MoNi₃Ge₂Si₂ in Pm by PET-OMat-S (machine-learned potential) -> lowest optical phonon at the zone centre (negative if imaginary) 109.3 cm⁻¹
Hf₂ZrGeO₈ in Amm2 by mBJ (remark: doubtful) -> hole mass (harmonic mean over directions) 2.268 m_e
V₂WMoS₈ in Pmm2, (010)-plane biaxial strain: +1.6% by r²SCAN -> density of states within about 0.4 eV of the Fermi level 0.429 states/eV per atom
Ag₂InScO₄ in P3̄m1, under biaxial strain of +2% in the (0001) plane, other dimensions fixed by optB88-vdW -> theoretical smallest direct gap 1.546 eV
TiSiO4 in Pmc21 by rigid-ion Morse (force field) -> bulk modulus 24 GPa
K₂FeAs₂O₇ in P4̄2₁m by r²SCAN -> largest spin moment on one atom 3.630 μB
manganese disulfide in Pa3̄, uniaxial [111] strain of -2.25% by HSE06 -> largest spin moment on one atom 1.126 μB; vs experimental value: unstrained MnS2 (pyrite, Pa-3): ordered moment = 5 μB (for Mn)
AuCu3-type ThSn₃ by PBEsol (remark: without LO-TO splitting) -> highest zone-center phonon 142 cm⁻¹
FeCoPdNi in Pmmm by RPBE (remark: doubtful) -> mean Fermi velocity 3.365 10⁵ m/s
GeTaCSn in P3m1, at 4 gigapascals by PBEsol -> volume 18 Å³ per atom
AuAgCd₂ in Fm3̄m by PBEsol (remark: doubtful) -> density 12.08 g/cm³
germanium antimonide in Fm3̄m by LDA -> theoretical band gap 0.0 eV
Sc₂NBr₃ in Ibam, at 3 gigapascals by WC -> hole mass (harmonic mean over directions) 0.535 m_e
simple cubic selenium in Pm3̄m by revPBE+D3(BJ) -> volume 21 Å³ per atom; vs experimental value: Se (P21/c): volume = 28.47 Å³/atom (173 K, diffraction)
Cu₂PbO₂ in C2/c, (010)-plane biaxial strain: -2.25% by r²SCAN -> volume 15 Å³ per atom; vs experimental value: unstrained Cu2PbO2 (C2/c): volume = 15.08 Å³/atom (diffraction)
ScInO₃ in R32 by SevenNet-0 (machine-learned potential) -> volume 13 Å³ per atom
ScIn₃Al₂N₆ in P3m1 by PET-OMAD-S (machine-learned potential) -> lowest optical phonon at the zone centre (negative if imaginary) 50.75 cm⁻¹
Hg₆ZnSeTe₆ in R3m, uniaxial [0001] strain of +2% by PBEsol -> volume 33 Å³ per atom
cubic perovskite yttrium orthoaluminate in Pm3̄m by LDA -> theoretical band gap 2.8 eV
GeSi₂N₄ in P2₁/m, uniaxial [010] strain of +1.6% by PET-OMat-S+D3(BJ) (machine-learned potential) -> energy relative to the unstrained cell 3.738 meV/atom, uniaxial stress, positive in tension 6.728 GPa
SiSn in P6₃mc by PBE (remark: doubtful: the gap is so narrow that the bands may be crossed or inverted) -> theoretical smallest direct gap 0.106 eV
B20 manganese monosilicide, uniaxial [110] strain of +2.4% by PBEsol -> magnetic moment 0.5 μB per atom; vs experimental value: unstrained MnSi (B20, P213): saturation moment per atom = 0.2 μB (spontaneous moment per Mn; helimagnetic in zero field)
ZrTaNb₄N₆ in P3m1 by PBE -> formation energy -1.1 eV per atom
Ge₃Si in Cm, (001)-plane biaxial strain: +1.5% by PBEsol (remark: doubtful: the gap is so narrow that the bands may be crossed or inverted) -> theoretical band gap 0.0 eV